Calculated properties

HSE06 hybrid DFT gives CoSe2 (space group Fd-3m) a calculated energy band gap of 0.00 eV. In experiments on CoSe2 (Pa-3), the band gap is 0 eV (a metal, no gap).